Calculated properties

## antifluorite Mg2Ge (Fm-3m, #225)
DFT-PBEsol results
Hill shear modulus: 42.65 GPa
Young's modulus (Voigt–Reuss–Hill average): 100.9 GPa
C11: 111.6 GPa
C12: 23.77 GPa
C44: 41.83 GPa
Poisson's ratio from the Hill-averaged bulk and shear moduli: 0.183
observed: shear modulus 46.9 GPa (single crystal, isotropic average of measured single-crystal elastic constants), C11 118 GPa (single crystal, 298 K, adiabatic), C12 23 GPa, C44 47 GPa (single crystal, 298 K, adiabatic)

## HfZr2Ti2N5 (hafnium zirconium titanium nitride) (R3m, #160), +1.6% biaxial strain in the (0001) plane
PET-OMAD-S (machine-learned potential) results
atomic volume: 10.9 Å3/atom

## GeSiO4 (P21, #4), -0.8% uniaxial strain along [001]
DFT-PBEsol results
theoretical lowest direct bandgap: 4.131 eV

## Co2PCl (R3m), at 2 GPa
rev-vdW-DF2 results
atomic volume: 15.8 Å3/atom

## MgAl2HfO6 (magnesium aluminum hafnium oxide) (R32, #155)
MACE-MPA-0 (machine-learned potential) results
lowest zone-center optical phonon frequency (negative if imaginary): -192.2 cm⁻¹

## KInClBr (Amm2)
rev-vdW-DF2 results
mass density: 3.571 g/cm³
⟨d_NN⟩: 3.068 Å
a-axis length: 4.916 Å
lattice constant b: 4.196 Å
length of lattice vector c: 12.14 Å
⟨d⟩ from the K site to its 3 NNs: 3.227 Å

## Zr4RuPt3Si4 (zirconium ruthenium platinum silicide) (Pm, #6), +2% uniaxial strain along [010]
DFT-PBE results
near-Fermi-level density of states (DOS, window half-width ≈ 0.4 eV): 0.528 states/eV per atom
E_strained − E_unstrained: 3.945 meV/atom
axial stress under uniaxial loading (tensile positive): 3.760 GPa

## NbW2CN2 (C2, #5), +1.5% shear strain between [100] and [010]
DFT (LDA) results
near-Fermi-level density of states (DOS, window half-width ≈ 0.2 eV): 0.296 states/eV per atom

## NbSe2Br2 (C2/m, #12), +1.2% biaxial strain in the (001) plane
r²SCAN+D3(BJ)-ATM results
remark: doubtful
hole effective mass (harmonic mean over directions): 1.635 mₑ

## K3ZnH5 (potassium zinc hydride) (I4/mcm, #140), +1.5% biaxial strain in the (100) plane
HSE06@PBE results
theoretical VBM–CBM gap: 4.79 eV

## B2 MgLa (Pm-3m, #221)
DFT-PBE results
a-axis length: 3.961 Å
mass density: 4.360 g/cm³
⟨d_NN⟩: 3.431 Å
shortest Mg–X distance (X in the first shell): 3.431 Å
distance from magnesium to the furthest atom in its first coordination sphere: 3.431 Å
observed: a = 3.965 Å (CsCl type, 298 K)

## Hf2TiGeSi4 (Pm, #6)
DFT-PBE results
atomic volume: 16.9 Å3/atom

## Hf3N4 (hafnium nitride) (I-43d, #220)
DFT-PBEsol results
atomic volume: 15.1 Å3/atom

## SnGe (tin germanide) (P63mc, #186)
DFT-PBE results
mass density: 5.304 g/cm³
⟨d_NN⟩: 2.686 Å
a-axis length: 4.381 Å
length of lattice vector c: 7.208 Å
⟨d⟩ from the Sn site to its 4 NNs: 2.690 Å

## awaruite (Ni3Fe), +1% uniaxial strain along [001]
MACE-MPA-0 (machine-learned potential) results
atomic volume: 11.2 Å3/atom
observed: unstrained Ni3Fe (Pm-3m): volume 11.14 Å³/atom (diffraction)

## CdZn2S3 (cadmium zinc sulfide) (Imm2, #44), +1% biaxial strain in the (100) plane, other dimensions held
DFT-PBE results
static dielectric constant ε_0: 10.1